Crystal & Space group & Case & Method & Volume [Å³ per atom] & experiment \\
\hline
Ag3Au3O4 & R-3m & - & DFT-HSE06 & 17.2 & - \\
GaInS3 & Cmc21 & - & PBEsol+D3(BJ) & 21.1 & - \\
AgInTi2 & P4/mmm & - & DFT-PBEsol & 17.4 & - \\
Cu2Ni3Y & P6/mmm & - & HSE12s+SOC & 13.9 & - \\
tin sesquioxide & C2/m & -2% equibiaxial strain in (001) & r2SCAN+D3(BJ) & 15.2 & - \\
Nb3Ru & Fm-3m & 15 GPa & DFT-PBEsol & 15.3 & - \\
rock-salt CaO & Fm-3m & -1.5% uniaxial strain along [110] & DFT-r2SCAN & 13.8 & unstrained CaO (Fm-3m): volume 13.95 Å³/atom (298 K, diffraction) \\
Li2HgSiS3Se & Cm & - & DFT-PBEsol & 21.0 & - \\
Al4BiGaP4 & R3m & - & GFN1-xTB (tight binding) & 24.3 & - \\
GaAl2P3 & Imm2 & +2% uniaxial strain along [100] & DFT-r2SCAN & 20.6 & - \\
CuMn2Ni3 & P4/mmm & - & BEEF-vdW & 11.8 & - \\
ordered Si0.5Ge0.1Sn0.4 & R3m & - & MACE-MPA-0 (machine-learned potential) & 26.3 & - \\
monoclinic aluminum niobate & C2/m & - & PET-OMat-S+D3(BJ) (machine-learned potential) & 12.0 & - \\
AuCa3N & Pm-3m & +1.2% uniaxial strain parallel to [001] & DFT-r2SCAN & 22.4 & unstrained AuCa3N (Pm-3m): volume 22.42 Å³/atom (diffraction) \\
TiCrNiAl & F-43m & - & PET-OMat-S (machine-learned potential) & 13.3 & - \\
CTi3 & Cmcm & - & HSE12s & 13.1 & - \\